DFT results

| compound | space group | case | theory | remark | result | experimental value |
|---|---|---|---|---|---|---|
| alpha-Si$_{3}$N$_{4}$ | - | -1.5% (0001) biaxial strain | GFN1-xTB (tight binding) | - | hole mass (harmonic mean over directions) 2.452 m_e | - |
| tetragonal calcium strontium tin oxide CaSrSn$_{2}$O$_{6}$ | No. 123 | at 12 GPa | SCAN | doubtful | hole mass (harmonic mean over directions) 0.981 m_e | - |
| PbCdTe2 | P3m1 | - | DFT (PBEsol) | doubtful | hole mass (harmonic mean over directions) 0.438 m_e | - |
| monoclinic yttrium scandium indium nitride YSc$_{3}$InN$_{5}$ | No. 8 | uniaxially strained by +2.4% along [010] | r2SCAN meta-GGA | - | hole mass (harmonic mean over directions) 0.608 m_e | - |
| BiFeO3 | P4mm | - | LDA+U | doubtful | hole mass (harmonic mean over directions) 2.131 m_e | - |
| rhombohedral BaTiO$_{3}$ | No. 160 | -3% (0001) biaxial strain | WC | doubtful: the result may have an error that comes from the set-up or the analysis | hole mass (harmonic mean over directions) 1.136 m_e | - |
| monoclinic yttrium tantalum niobium oxide Y$_{2}$TaNbO$_{8}$ | No. 5 | uniaxially strained by +1.5% along [001] | DFT (PBEsol) | - | hole mass (harmonic mean over directions) 1.710 m_e; energy relative to the unstrained cell 2.079 meV/atom; uniaxial stress, positive in tension 3.689 GPa | - |
| monoclinic gallium vanadium nitride Ga$_{3}$V$_{3}$N$_{8}$ | No. 6 | - | r2SCAN meta-GGA | - | hole mass (harmonic mean over directions) 1.496 m_e | - |
| Pb2SnTiO6 | P4mm | - | r2SCAN meta-GGA | - | hole mass (harmonic mean over directions) 0.621 m_e | - |
| vacancy-ordered double perovskite Cs$_{2}$TeCl$_{6}$ | - | - | GLLB-SC | - | hole mass (harmonic mean over directions) 2.643 m_e | - |
| 3R-WS2 | R3m | -0.75% biaxial strain in the (0001) plane | GFN1-xTB (tight binding) | - | hole mass (harmonic mean over directions) 0.630 m_e; energy relative to the unstrained cell 1.453 meV/atom; mean in-plane stress, positive in tension -1.859 GPa | WS2 (single-layer 2H, P63/mmc): hole mass = 0.45 m_e (monolayer, doped, 85 K, ARPES) |
| Si3CO8 | P1 | - | r2SCAN meta-GGA | doubtful | hole mass (harmonic mean over directions) 4.557 m_e | - |
| monoclinic ordered Ga$_{0.5}$Al$_{0.5}$As | No. 8 | uniaxially strained by -0.8% along [100] | DFT-LDA | - | hole mass (harmonic mean over directions) 0.144 m_e | - |
| MgNi2O3 | P-3m1 | -3% biaxial strain in the (0001) plane | DFT (PBEsol) | doubtful: the gap is so narrow that the bands may be inverted | hole mass (harmonic mean over directions) 1.254 m_e | - |
| monoclinic GaAl$_{3}$B$_{2}$As$_{6}$ | No. 8 | -1% (001) biaxial strain | revPBE | - | hole mass (harmonic mean over directions) 0.225 m_e | - |
| rhombohedral ordered Ge$_{0.2}$Si$_{0.8}$C | No. 160 | in the SnSi$_{4}$C$_{5}$ lattice | GFN1-xTB (tight binding) | - | hole mass (harmonic mean over directions) 0.918 m_e | - |
| tetragonal cesium calcium vanadium oxide Cs$_{2}$CaV$_{4}$O$_{12}$ | No. 123 | - | r2SCAN meta-GGA | - | hole mass (harmonic mean over directions) 2.763 m_e | - |
| tetragonal strontium tin oxide SrSnO$_{3}$ | No. 127 | -1.5% (001) biaxial strain | DFT (PBE) | - | hole mass (harmonic mean over directions) 1.003 m_e; energy relative to the unstrained cell 5.188 meV/atom; mean in-plane stress, positive in tension -3.866 GPa | - |
| trigonal gallium aluminum antimonide Ga$_{5}$AlSb$_{6}$ | No. 156 | at 1.5 GPa | r2SCAN meta-GGA | - | hole mass (harmonic mean over directions) 0.092 m_e | - |
| hexagonal InGaO$_{3}$ | No. 194 | - | DFT (PBEsol) | - | hole mass (harmonic mean over directions) 1.561 m_e | - |
| orthorhombic ZnGeN2 | Pna21 | - | revPBE+D3(BJ) | - | hole mass (harmonic mean over directions) 0.480 m_e | - |
| Mg5Cd2O7 | I4/mmm | - | DFT (PBE) | - | hole mass (harmonic mean over directions) 0.684 m_e | - |
| ScB4Al3N8 | Pm | - | DFT-LDA | - | hole mass (harmonic mean over directions) 0.939 m_e | - |
| tetragonal HfZr$_{2}$SiO$_{8}$ | No. 82 | - | DFT (PBEsol) | - | hole mass (harmonic mean over directions) 2.164 m_e | - |
| cubic MgPb$_{2}$TeO$_{6}$ | - | +1.5% (001) biaxial strain | mBJ+SOC | - | hole mass (harmonic mean over directions) 0.754 m_e | - |
| Ga2SeS | P-6m2 | -1% uniaxial strain along [1-100] | PBE+D3(BJ) | - | hole mass (harmonic mean over directions) 0.306 m_e; energy relative to the unstrained cell 0.752 meV/atom; uniaxial stress, positive in tension -0.932 GPa | - |
| Li4Zr2SiGeO10 | P-4m2 | - | DFT (PBEsol) | doubtful | hole mass (harmonic mean over directions) 1.304 m_e | - |
| trigonal Ge$_{2}$Y$_{2}$Te$_{5}$ | No. 164 | uniaxially strained by -1.5% along [1-100] | GLLB-SC | - | hole mass (harmonic mean over directions) 0.584 m_e | - |
| orthorhombic sodium lanthanum hafnium oxide NaLaHf$_{2}$O$_{6}$ | No. 38 | at 2 GPa | DFT (PBEsol) | - | hole mass (harmonic mean over directions) 1.401 m_e | - |
| tetragonal CsPbBrCl$_{2}$ | No. 123 | - | DFT (PBEsol) | - | hole mass (harmonic mean over directions) 0.160 m_e; shear modulus (Hill average) 9.68 GPa; Young's modulus (Hill average) 25.59 GPa; elastic constant C11 58.10 GPa; elastic constant C12 8.52 GPa | - |
| antifluorite Be$_{2}$C | - | uniaxially strained by -2.25% along [111] | TPSS | - | hole mass (harmonic mean over directions) 0.312 m_e | - |
| rhombohedral Al$_{2}$CS | No. 160 | - | r2SCAN meta-GGA | - | hole mass (harmonic mean over directions) 0.477 m_e | - |